Calculated properties

| Formula | Symmetry | System | Theory | Result | experimental value |
|---|---|---|---|---|---|
| Fe<sub>5</sub>Co<sub>4</sub>Pd | #83 | - | EAM (force field) | elastic stiffness coefficient c<sub>44</sub> 121.4 GPa; Poisson's ratio (Voigt–Reuss–Hill average) 0.340; longitudinal sound velocity v<sub>l</sub> (polycrystalline) 5.578 km s⁻¹; polycrystalline transverse sound velocity 2.747 km s⁻¹; Debye temperature (elastic) 404.7 K | - |
| Cr3GaO | Pm-3m | at 15 GPa | DFT (PBEsol) | unit-cell parameter a 3.716 angstrom; mass per unit volume 7.821 g cm⁻³; average nearest-neighbor distance 2.012 angstrom; shortest O nearest-neighbour distance 1.858 angstrom; first-shell O bond distance (max.) 1.858 angstrom; volumetric strain -5.294 % | - |
| In<sub>3</sub>Ga<sub>3</sub>N<sub>4</sub>As<sub>2</sub> | #8 | +2% biaxial strain in the (001) plane | PET-OMat-S (machine-learned potential) | V/N 18 A^3/atom | - |
| wurtzite MgTe | P63mc | +1% biaxial strain in the (0001) plane | DFT (PBE) | V/N 35 A^3/atom | unstrained MgTe (P63mc): volume 32.42 Å³/atom (diffraction) |
| LiMoS<sub>2</sub> | #166 | - | PET-OMAD-S (machine-learned potential) | V/N 15 A^3/atom | LiMoS2 (P-1): volume 15.02 Å³/atom (diffraction) |
| BiTe | #164 | +2.4% biaxial strain in the (0001) plane | DFT (LDA) | strain energy per atom 8.135 meV atom⁻¹; direction-averaged in-plane stress σ<sub>ip</sub> (positive for tension) 1.607 GPa | - |
| PbMgSeTe | #160 | - | MACE-MPA-0 (machine-learned potential) | E<sub>f</sub> -0.7 eV per atom | - |
| rock-salt KI | - | -1.5% uniaxial strain along [110] | PBEsol+D3(BJ) | V/N 40 A^3/atom | unstrained KI (Fm-3m): volume 43.78 Å³/atom (diffraction) |